Calculated properties

Formula, Symmetry, Case, Theory, Remark, Result, experimental value
ScAlN2, P4/mmm, "(110) surface, 8.6 Å film", LDA (VWN), doubtful: it includes the strain energy of another functional's geometry, surface energy 1.32 J/m2, -
FeNi3ZnAl3, P4mm, -, SevenNet-0 (machine-learned potential), without LO-TO splitting, highest zone-center phonon 332 cm-1, -
wurtzite CdSe(10-10), -, slab thickness = 14.9 Å, SevenNet-l3i5 (machine-learned potential), -, surface energy 0.24 J/m2, -
Ti5Ge3, P63/mcm, "neutral H interstitial, 32-atom cell", DFT (PBEsol), -, density of states within about 0.4 eV of the Fermi level 0.815 states/eV per atom, -
GaAlAs2(100), Pmn21, slab thickness = 6.1 Å, DFT (PBE), -, electron affinity 4.83 eV, -
Fe3CoB2, Fmm2, -, DFT-LDA, -, volume 8.3 Å³/atom, -
Sb2SeTe2, R3m, "sheet, 2 layers", HSE06@PBE, -, calculated band gap 0.61 eV, "bulk Sb2SeTe2 (alloy, R-3m): band gap 0.42 eV (98 K, FTIR)"
In3PAs2(010), Imm2, slab thickness = 19.2 Å, HSE06 hybrid DFT, -, calculated band gap 1.26 eV, "bulk In3PAs2 (alloy, F-43m): band gap 0.7 eV (0 K, transmission edge and photoluminescence)"